Formula; Space group; Case; Method; Remark; Result; observed
SnZrS2Se2; P3m1, no. 156; Sn(Se) (q = 0) defect (next to 3 Sn), 24-atom supercell, elemental reference states; SevenNet-0+D3(BJ) (machine-learned potential); -; defect formation enthalpy ΔHf 0.4 eV; -
GeSi3O8; C2/m; Ag substituting for Si (site 2 of 2), 1 in 9; r2SCAN+rVV10; -; "net spin magnetization integrated over the cell 1 Bohr magnetons; maximum atom-resolved spin moment 0.384 Bohr magnetons"; -
monoclinic indium monoselenide; C2/m, no. 12; 2D sheet, 3-layer-thick film; PBE+D3(BJ); -; CBM depth below vacuum 4.1 eV; InSe (layered, R3m): electron affinity = 4.45 eV (few layers)
PbSnS2(010); Amm2, no. 38; d_slab = 8.2 Å; DFT (r2SCAN); -; "mean nearest-neighbour distance 2.623 Å; height difference between the highest and lowest nuclei in the film 6.615 Å; minimum nearest-neighbour distance 2.488 Å"; -
PdTeSe; C2/m, no. 12; -; DFT-PBE; -; "cell length a 12.00 Å; length of lattice vector b 3.953 Å; c-axis length 6.863 Å; mass per unit volume 7.606 g cm⁻³; mean nearest-neighbour distance 2.609 Å; conventional unit cell angle β 122.9 degrees"; -
ordered Ga0.5Al0.5As(11-20); P3m1, no. 156; d_slab = 8.1 Å; DFT-PBEsol; doubtful: it includes the strain energy of another functional's geometry; surface energy 0.7 J/m^2; -
GeSi2O6; C2, no. 5; Ga(Ge) defect, 1 in every 4 substituted; DFT (r2SCAN); -; "net spin magnetization integrated over the cell 1 Bohr magnetons; maximum atom-resolved spin moment 0.134 Bohr magnetons"; -
ZrSnS4; -; sheet; DFT (LDA); -; CBM depth below vacuum 6.6 eV; -